Calculated properties

antimony(III) phosphate (No. 11) | r2SCAN+rVV10 | B0: 46 GPa [expt.: bulk modulus = 36 GPa (monoclinic layered, 300 K, high-pressure powder XRD)]
TlSc3Te5 (No. 12) | HSE06 | total magnetic moment per atom: 0.0 μ_B/atom
Fe4Co3Ni (No. 229) | r²SCAN | D_calc: 8.38 g cm⁻³ | energy relative to the most stable decomposition products: 43 meV atom⁻¹ | cohesive energy Ec: 4.83 eV atom⁻¹ | Fermi-level density of states: 0.77 per eV per atom
FeCo3Ni4 (No. 139) | r²SCAN | D_calc: 9.01 g cm⁻³ | energy relative to the most stable decomposition products: 15 meV atom⁻¹ | cohesive energy Ec: 4.74 eV atom⁻¹ | Fermi-level density of states: 0.47 per eV per atom
CaC (Immm) | r²SCAN | formation energy from the elements: -0.1 eV atom⁻¹
CuHgInTe3 (No. 17) | HSE06 | V/N: 32 A^3/atom
scandium bismuthide (No. 194) | r²SCAN | rigidity modulus: 38 GPa | elastic modulus: 96 GPa
Cu2Au (No. 65) | r²SCAN | total magnetic moment per atom: 0.0 μ_B/atom
calcite LuBO3 (R-3c), (01-12) surface | r²SCAN | E_surf: 1.1 J/m²
Ba2PbGe2 (P4/mbm) | r²SCAN | formation energy from the elements: -0.6 eV atom⁻¹
LiBiS2 (No. 166), wavelength: 248 | HSE06 with independent particles, at long wavelengths | HSE06 independent-particle refractive index in the long-wavelength limit: 2.97 | Δn(ω→0) (IPA on HSE06 bands): 0.116
andalusite (Al2SiO5), temperature: 300, grain: 20, mass of: Al, mass: 9.0 | Boltzmann equation in r2SCAN, with Al's mass set to 9 | average lattice thermal conductivity at room temperature for a grain size of 20 nm (BTE, r2SCAN, atomic mass of one element modified): 5.12 W/mK
GeSiB23As23 (No. 156) | r2SCAN+rVV10 | B0: 139 GPa
MgH2Te2 (No. 164) | HSE06 | computed band gap Eg: 2.9 eV
Ca2Hf5O12 (No. 1) | r2SCAN with independent particles and HSE06's gap, at long wavelengths | long-wavelength birefringence in the independent-particle approximation: 0.042 | static refractive index in the independent-particle approximation: 1.98
Cs5SnP3 (C2/m) | Boltzmann equation in r2SCAN | proportion of κL due to wave-like phonon tunnelling at room temperature (Boltzmann equation, r2SCAN): 29.00 % | κL anisotropy (max/min) at room temperature from the r²SCAN phonon BTE: 1.20 | lowest directional κL at room temperature (r2SCAN, phonon BTE): 0.31 W/mK | mean phonon Γ/ω at room temperature (r2SCAN BTE): 4.50 % | mean phonon thermal conductivity at room temperature calculated with the r2SCAN functional: 0.34 W/mK